DFT results

| Formula | Space group | System | Functional | Remark | Result | lab value |
|---|---|---|---|---|---|---|
| La₂Rh₂Au | Cmmm | - | BLYP | - | average DOS within approximately ±0.2 eV of the Fermi level 0.651 states/eV per atom | - |
| MgCoGa₂ | - | film, in (010) orientation,, thickness: approx. 7 Å, indexing: ordered cell, substitution: Sn for outermost Ga | DFT (LDA) | - | average DOS within approximately ±0.2 eV of the Fermi level 0.685 states/eV per atom | - |
| CoPd₃ | P4/mmm | - | HSE12s | - | average DOS within approximately ±0.2 eV of the Fermi level 0.294 states/eV per atom; spin polarization near the Fermi level -17.99 %; highest spin moment of any atom 2.615 μ_B | CoPd3 (alloy, Fm-3m): ordered moment = 2 μB (for Co, neutron diffuse scattering) |
| Ti₂TaC₂N | P3̄m1 | (101̄0) slab, 8.0 Å slab | DFT-PBEsol | - | average DOS within approximately ±0.2 eV of the Fermi level 0.448 states/eV per atom | - |
| SrSc₄Zn₅ | - | film, in (110) orientation,, thickness t ≈ 7 Å (ordered-cell indices) | vdW-DF3-opt1 | - | average DOS within approximately ±0.2 eV of the Fermi level 0.940 states/eV per atom | - |
| LaZnSi | P6̄m2 | (112̄0) slab, 10.4 Å slab | AM05 | - | average DOS within approximately ±0.2 eV of the Fermi level 0.739 states/eV per atom | - |
| Zr2ZnC | Cmcm | (001) surface, 9.1 Å film | AM05 | - | average DOS within approximately ±0.2 eV of the Fermi level 0.665 states/eV per atom | - |
| Pd8In | - | (110) film, about 12 Å thick ({100} on the underlying cubic axes), with Pt for the outermost Pd | DFT-r2SCAN | doubtful | average DOS within approximately ±0.2 eV of the Fermi level 1.237 states/eV per atom | - |
| HfNiGe | P6₃mc | (112̄0) slab, 8.1 Å slab | WC | - | average DOS within approximately ±0.2 eV of the Fermi level 0.648 states/eV per atom | - |
| TaNb₂Si₂ | P4/mbm | (101) slab, 12.3 Å slab | HSE12 | - | average DOS within approximately ±0.2 eV of the Fermi level 0.395 states/eV per atom | - |
| Mn₂Fe | C2/m | (100) slab, 17.3 Å slab | DFT-HSE06 | - | average DOS within approximately ±0.2 eV of the Fermi level 0.686 states/eV per atom | - |
| Sc₂RuCo | Fm3̄m | (110) slab, 4.4 Å slab | HSE12s | - | average DOS within approximately ±0.2 eV of the Fermi level 0.645 states/eV per atom; spin polarization near the Fermi level -36.32 %; highest spin moment of any atom 1.940 μ_B | - |